DFT results

DFT-PBE gives FeCoB2 in Pmn21, no. 31 an E_form of -0.37 eV per atom.
PET-OMat-S (machine-learned potential) predicts that TmFe2Si2 in I4/mmm, no. 139 has an E_form of -0.69 eV per atom.
DFT-PBE predicts that ZrSnS3Te in P1, no. 1 (3/3 SL) has an E_form of -0.67 eV per atom.
DFT-PBE predicts that SrCo2As2 in I4/mmm, no. 139 has an E_form of -0.61 eV per atom.
MACE-MPA-0 (machine-learned potential) gives ZrTaCN in P4/mmm, no. 123 an E_form of -1.16 eV per atom.
PET-OMat-S (machine-learned potential) predicts that NiPd in P-3m1, no. 164 (2/2 SL) has an E_form of 0.08 eV per atom.
SevenNet-l3i5 (machine-learned potential) gives ScY2GaN4 in R-3m, no. 166 an E_form of -1.31 eV per atom.
DFT (LDA) gives α2-trititanium aluminide (remark: doubtful: it includes the strain energy of another functional's geometry) an E_form of -0.30 eV per atom. In the lab, it shows a formation enthalpy of -96 kJ/mol.
AM05 gives Al4P3As in Amm2, no. 38 (remark: doubtful: it includes the strain energy of another functional's geometry) an E_form of -0.50 eV per atom.
MS2 gives a sheet of MoTe2 (remark: doubtful: it includes the strain energy of another functional's geometry) an E_form of -0.31 eV per atom.
DFT (LDA) gives Mg3S2Se in P-3m1, no. 164 (remark: doubtful: it includes the strain energy of another functional's geometry) an E_form of -1.48 eV per atom.
rSCAN gives Al3Au in I4/mmm, no. 139 (remark: doubtful: it includes the strain energy of another functional's geometry) an E_form of -0.10 eV per atom.
rev-vdW-DF2 predicts that an atomically thin sheet of zirconium disulfide (ZrS2) (remark: doubtful: it includes the strain energy of another functional's geometry) has an E_form of -1.63 eV per atom.
RPBE predicts that PdRuFe4 in Cmme, no. 67 (2/2 SL) (remark: doubtful: it includes the strain energy of another functional's geometry) has an E_form of 0.07 eV per atom.
PET-OMAD-S (machine-learned potential) predicts that Al2AsP in Pmmn, no. 59 (4/4 SL) has an E_form of -0.30 eV per atom.
DFT-PBE gives Ba2Ag2BiAs in P-6m2, no. 187 (1/1 SL) an E_form of -0.71 eV per atom.
PET-OMat-S (machine-learned potential) predicts that LuScPBi in P2/m, no. 10 (1/1 SL) has an E_form of -1.07 eV per atom.
DFT-r2SCAN predicts that HfTaCN in R3m, no. 160 (remark: doubtful: it includes the strain energy of another functional's geometry) has an E_form of -1.30 eV per atom.
MACE-MPA-0+D3(BJ) (machine-learned potential) gives Ga6P5As in Cm, no. 8 an E_form of -0.40 eV per atom.
DFT-r2SCAN predicts that WSSe in Cm, no. 8 (remark: doubtful: it includes the strain energy of another functional's geometry) has an E_form of -0.74 eV per atom.
DFT-r2SCAN predicts that an atomically thin sheet of Ga2SeS (remark: doubtful: it includes the strain energy of another functional's geometry) has an E_form of -0.71 eV per atom.
MACE-MPA-0 (machine-learned potential) predicts that MgCdHg4Se6 in C2, no. 5 (1/1 SL) (remark: doubtful: it relaxed to a cell whose proportions differ from the given one's by over 8%) has an E_form of -0.40 eV per atom.
PET-OMat-S (machine-learned potential) predicts that Ti4CoNiCu2 in P21/m (2 + 2 superlattice) has an E_form of -0.20 eV per atom.
r²SCAN+D3(BJ) predicts that paraelectric antimony sulfoiodide has an E_form of -0.53 eV per atom. When SbSI (phase not stated) is measured, the formation enthalpy is -25.4 kcal/mol, or -0.367 eV/atom (vapour pressure measurement).